Q: What does SevenNet-0 (machine-learned potential) give for NbMoCo10 (R-3)?
A: The VRH shear modulus G is 53.64 GPa, the isotropic Young's modulus in the Voigt–Reuss–Hill (VRH) scheme is 147.3 GPa, the elastic modulus C11 is 280.7 GPa, the elastic modulus C12 is 191.7 GPa, the elastic modulus C13 is 131.7 GPa and the elastic modulus C33 is 281.9 GPa.

Task: estimate the SevenNet-0 (machine-learned potential) result for TaNbCN (Pmm2).
Answer: VRH shear modulus G 124.8 GPa, isotropic Young's modulus in the Voigt–Reuss–Hill (VRH) scheme 326.4 GPa, νH 0.307, polycrystalline longitudinal elastic wave velocity vl 6.424 km/s, transverse elastic wave velocity in the polycrystal 3.387 km/s and θD from elastic constants 500.3 K

Task: estimate the MACE-MPA-0 (machine-learned potential) result for Zr₂PtNiSn₂ (R3m).
Answer: VRH shear modulus G 58.97 GPa, isotropic Young's modulus in the Voigt–Reuss–Hill (VRH) scheme 154.3 GPa, elastic modulus C11 214.6 GPa, elastic modulus C12 99.44 GPa, elastic modulus C13 90.39 GPa and elastic modulus C33 218.8 GPa

Q: What does GGA-PBEsol give for cubic CsSrBr₃?
A: The VRH shear modulus G is 8.70 GPa, the isotropic Young's modulus in the Voigt–Reuss–Hill (VRH) scheme is 22.64 GPa, the elastic modulus C11 is 46.40 GPa, the elastic modulus C12 is 5.23 GPa and the elastic modulus C44 is 4.46 GPa.

Q: What does PET-OMat-S (machine-learned potential) give for Nb2TiVO8 (Pmmm)?
A: The VRH shear modulus G is 82.52 GPa, the isotropic Young's modulus in the Voigt–Reuss–Hill (VRH) scheme is 217.6 GPa, the νH is 0.319, the polycrystalline longitudinal elastic wave velocity vl is 7.924 km/s, the transverse elastic wave velocity in the polycrystal is 4.088 km/s and the θD from elastic constants is 602.6 K.

Q: What does EAM (force field) give for W3Re (Immm)?
A: The VRH shear modulus G is 171.5 GPa, the isotropic Young's modulus in the Voigt–Reuss–Hill (VRH) scheme is 444.9 GPa, the νH is 0.297, the polycrystalline longitudinal elastic wave velocity vl is 5.421 km/s, the transverse elastic wave velocity in the polycrystal is 2.912 km/s and the θD from elastic constants is 391.2 K.
Experiment gives W0.75Re0.25 (alloy, A2 (bcc), Im-3m) a Debye temperature of 351 K (calorimetric, low-temperature limit).

Task: estimate the SevenNet-0 (machine-learned potential) result for ordered PbS₀.₅Se₀.₅ (R-3m).
Answer: VRH shear modulus G 21.04 GPa, isotropic Young's modulus in the Voigt–Reuss–Hill (VRH) scheme 54.72 GPa, elastic modulus C11 72.49 GPa, elastic modulus C12 27.18 GPa, elastic modulus C13 37.39 GPa and elastic modulus C33 61.78 GPa

Q: What does r²SCAN give for cubic CaTiO₃ (Pm-3m)?
A: The VRH shear modulus G is 116.2 GPa, the isotropic Young's modulus in the Voigt–Reuss–Hill (VRH) scheme is 290.8 GPa, the elastic modulus C11 is 376.0 GPa, the elastic modulus C12 is 104.5 GPa and the elastic modulus C44 is 104.7 GPa.
Experiment gives CaTiO3 (Pnma) a shear modulus of 105.5 GPa (polycrystal, pulse-echo ultrasonics).

Q: What does SevenNet-l3i5 (machine-learned potential) give for ZrWN₂ (P-6)?
A: The VRH shear modulus G is 44.79 GPa, the isotropic Young's modulus in the Voigt–Reuss–Hill (VRH) scheme is 127.2 GPa, the elastic modulus C11 is 304.1 GPa, the elastic modulus C12 is 269.9 GPa, the elastic modulus C13 is 203.3 GPa and the elastic modulus C33 is 435.8 GPa.

Task: estimate the PET-OMat-S (machine-learned potential) result for PdNi₃GeSi₃ (Pm).
Answer: VRH shear modulus G 57.20 GPa, isotropic Young's modulus in the Voigt–Reuss–Hill (VRH) scheme 151.9 GPa, νH 0.328, polycrystalline longitudinal elastic wave velocity vl 5.703 km/s, transverse elastic wave velocity in the polycrystal 2.885 km/s and θD from elastic constants 406.7 K

Task: estimate the r²SCAN result for α-Sn.
Answer: VRH shear modulus G 25.31 GPa, isotropic Young's modulus in the Voigt–Reuss–Hill (VRH) scheme 63.60 GPa, elastic modulus C11 67.45 GPa, elastic modulus C12 31.57 GPa, elastic modulus C44 31.88 GPa and νH 0.257
In experiments on Sn (Fd-3m), the C11 is 69 GPa (semiconducting form), the C12 is 29.3 GPa (gray tin, 300 K) and the C44 is 36.2 GPa (gray tin, 300 K). In experiments on Sn (I41/amd), the shear modulus is 19 GPa (single crystal) and the Young's modulus is 55 GPa (polycrystal, rolled). In experiments on Sn (tetragonal, I41/amd), the Poisson's ratio is 0.33 (298 K).

Q: What does PET-OMat-S (machine-learned potential) give for Ag₃CuNi₂Sn₂ (Amm2)?
A: The VRH shear modulus G is 26.79 GPa, the isotropic Young's modulus in the Voigt–Reuss–Hill (VRH) scheme is 73.80 GPa, the νH is 0.378, the polycrystalline longitudinal elastic wave velocity vl is 3.805 km/s, the transverse elastic wave velocity in the polycrystal is 1.687 km/s and the θD from elastic constants is 223.2 K.